Computed values

| Formula | Space group | Case | Method | Result | experiment |
|---|---|---|---|---|---|
| Ge3Si | R3m | - | DFT (r2SCAN) | length of lattice vector a 3.966 angstrom; unit-cell edge length c 19.43 angstrom; D_calc 4.630 g/cm3; mean nearest-neighbour (NN) spacing 2.414 angstrom | - |
| Cd3 Se1 Te3 Zn1 | Pmm2, #25 | - | DFT (r2SCAN) | length of lattice vector a 4.475 angstrom; b 8.959 angstrom; unit-cell edge length c 6.357 angstrom; D_calc 5.632 g/cm3; mean nearest-neighbour (NN) spacing 2.660 angstrom | - |
| Ba3Sc2ZrO9 | P-3m1 | +1.5% biaxial strain in the (11-20) plane | DFT (r2SCAN) | length of lattice vector a 5.972 angstrom; unit-cell edge length c 7.374 angstrom; D_calc 5.448 g/cm3; mean nearest-neighbour (NN) spacing 2.266 angstrom; minimum first-shell coordination distance d_min of Sc 2.099 angstrom; largest Sc–ligand distance in the first coordination shell 2.141 angstrom | - |
| spinel Si3N4 | - | - | DFT (r2SCAN) | length of lattice vector a 7.730 angstrom; D_calc 4.034 g/cm3; mean nearest-neighbour (NN) spacing 1.803 angstrom; minimum first-shell coordination distance d_min of N 1.773 angstrom; largest N–ligand distance in the first coordination shell 1.877 angstrom | a = 7.734 Å (γ (cubic spinel), synchrotron radiation), density 4 g/cm³ (γ) |
| Ti3RuPd4 | P4/mmm | - | DFT (r2SCAN) | length of lattice vector a 3.180 angstrom; unit-cell edge length c 11.89 angstrom; D_calc 9.262 g/cm3; mean nearest-neighbour (NN) spacing 2.637 angstrom | - |
| Rb2 Sc1 Se4 Y1 | P2/m, #10 | +2.4% [001] uniaxial strain | DFT (r2SCAN) | length of lattice vector a 7.107 angstrom; b 4.118 angstrom; unit-cell edge length c 8.468 angstrom; D_calc 4.358 g/cm3; mean nearest-neighbour (NN) spacing 2.953 angstrom; minimum first-shell coordination distance d_min of Sc 2.776 angstrom | - |
| Mo2 Si6 W1 | C222, #21 | - | DFT (r2SCAN) | length of lattice vector a 4.587 angstrom; b 7.940 angstrom; unit-cell edge length c 6.589 angstrom; D_calc 7.532 g/cm3; mean nearest-neighbour (NN) spacing 2.556 angstrom | - |
| In1 Sc2 Te2 Y1 | P4mm, #99 | - | DFT (r2SCAN) | length of lattice vector a 4.431 angstrom; unit-cell edge length c 8.109 angstrom; D_calc 5.724 g/cm3; mean nearest-neighbour (NN) spacing 3.037 angstrom; minimum first-shell coordination distance d_min of In 3.219 angstrom; largest In–ligand distance in the first coordination shell 3.982 angstrom | - |
| Ge1 Mg2 | P-62m, #189 | - | DFT (r2SCAN) | length of lattice vector a 7.097 angstrom; unit-cell edge length c 4.100 angstrom; D_calc 3.377 g/cm3; mean nearest-neighbour (NN) spacing 2.753 angstrom | Ge1 Mg2 (antifluorite, Fm-3m): density 3.08 g/cm³ |
| C2 Ge3 Si3 | Pmm2, #25 | pressure: 4.5 GPa | DFT (r2SCAN) | length of lattice vector a 3.481 angstrom; b 3.520 angstrom; unit-cell edge length c 9.994 angstrom; D_calc 4.424 g/cm3; mean nearest-neighbour (NN) spacing 2.111 angstrom; minimum first-shell coordination distance d_min of Si 1.996 angstrom | - |
| Cu1 In1 Mg2 Se4 | Cm, #8 | - | DFT (r2SCAN) | length of lattice vector a 15.31 angstrom; b 4.177 angstrom; unit-cell edge length c 7.218 angstrom; D_calc 4.427 g/cm3; mean nearest-neighbour (NN) spacing 2.503 angstrom; conventional unit-cell parameter β 118.1 ° | - |
| monoclinic HfO2 | - | -3.6% [100] uniaxial strain | DFT (r2SCAN) | length of lattice vector a 4.910 angstrom; b 5.232 angstrom; unit-cell edge length c 5.262 angstrom; D_calc 10.45 g/cm3; mean nearest-neighbour (NN) spacing 2.053 angstrom; minimum first-shell coordination distance d_min of O 2.019 angstrom | HfO2 (P21/c): a = 5.117, b = 5.175, c = 5.291 Å (on the paper's own axes); unstrained HfO2 (monoclinic, baddeleyite type, P21/c): density 10.108 g/cm³ (298 K, X-ray density) |